{"compound": "MgGeTi2O6", "space_group": "R3", "method": "SevenNet-0 (machine-learned potential)", "E_form [eV per atom]": -2.56}
{"compound": "C", "space_group": "No. 69", "system": "two-dimensional (2D) nanosheet, layer number N = 1", "method": "PBE0", "E_vac − EF [eV]": 4.30, "lab value": "C (graphene, P63/mmc): work function 4.6 eV (monolayer)"}
{"compound": "rutile-type IrO2", "method": "SCAN", "density of states N(E) averaged over approximately EF ± 0.4 eV [states/eV per atom]": 0.472}
{"compound": "PtGeO3", "space_group": "Cc", "system": "(010) surface, 17.6 Å film", "method": "PBEsol", "⟨dNN⟩ [angstrom]": 1.900, "z_max − z_min of the slab's atomic positions [angstrom]": 16.26, "min. internuclear distance [angstrom]": 1.817}
{"compound": "InGaP2", "space_group": "P3m1", "system": "neutral Ga-on-In antisite, 36-atom cell, from the pure elements", "method": "r2SCAN+D3(BJ)", "remark": "doubtful: it includes the strain energy of another functional's geometry", "formation energy E_f [eV]": -0.34}
{"compound": "Si5C3", "system": "sheet", "method": "HSEsol", "IP [eV]": 5.17}
{"compound": "Hf4TiS10", "space_group": "No. 12", "method": "PET-OMAD-S+D3(BJ) (machine-learned potential)", "lowest q = 0 optical phonon frequency ν_opt (minus sign if imaginary) [1/cm]": 39.12}
{"compound": "CuAl2-type Ta2Ni", "space_group": "I4/mcm", "method": "PBE", "a [angstrom]": 6.231, "unit-cell parameter c [angstrom]": 4.863, "density ρ [g/cc]": 14.79, "⟨dNN⟩ [angstrom]": 2.572, "min. internuclear distance [angstrom]": 2.432, "lab value": "a = 6.216, c = 4.872 Å (diffraction)"}
{"compound": "Co", "space_group": "Fm-3m", "system": "(111) surface, 4.0 Å film", "method": "LDA", "E_vac − EF [eV]": 5.40, "lab value": "Co (fcc, Fm-3m): work function 5 eV"}
{"compound": "VCoNiSi3", "space_group": "No. 160", "system": "neutral Co on the Si site (next to 3 Co and 1 Ni), pure-element reservoirs, 24-atom supercell", "method": "PBEsol", "formation energy E_f [eV]": 2.11}
{"compound": "Zr2CN", "space_group": "No. 123", "system": "Sc-on-Zr substitution (next to 2 C and 4 N), 1-in-16 replacement", "method": "PBE", "density of states N(E) averaged over approximately EF ± 0.4 eV [states/eV per atom]": 0.216}
{"compound": "RuNiSi2(100) slab", "space_group": "No. 4", "system": "13.7-Å-thick slab", "method": "PBEsol", "γ_surf [J m-2]": 2.81}